DFT results

Task: estimate the PET-OMat-S (machine-learned potential) result for In₂Ni₃PBr in R3m (+1% (0001) biaxial strain).
Answer: volume 17 Å³ per atom

Q: What does LDA give for SiC in Pmma?
A: The volume is 10 Å³ per atom.
When SiC (R3m) is measured, the volume is 10.33 Å³/atom (diffraction).

Q: What does PBE give for NiBiO₃ in R3c?
A: The volume is 12 Å³ per atom.

Task: estimate the r2SCAN+rVV10 result for Bi₅Sb₃ in R3m.
Answer: volume 34 Å³ per atom

Task: estimate the MACE-MPA-0 (machine-learned potential) result for Ga2O2Se in I4/mmm.
Answer: volume 14 Å³ per atom

Q: What does SevenNet-0 (machine-learned potential) give for MnS in Cmc2₁ (-0.5% strain applied along the [001] axis) (remark: doubtful)?
A: The volume is 23 Å³ per atom.
In the lab, unstrained MnS (F-43m) shows a volume of 21.95 Å³/atom (diffraction).

Q: What does GFN1-xTB (tight binding) give for Pb₆OTe₅ in C2/m (+2.4% (001) biaxial strain) (remark: doubtful: it relaxed to a cell whose proportions differ from the given one's by over 8%)?
A: The volume is 27 Å³ per atom.

Q: What does PBE give for TlSrLaWO6 in F-43m?
A: The volume is 16 Å³ per atom.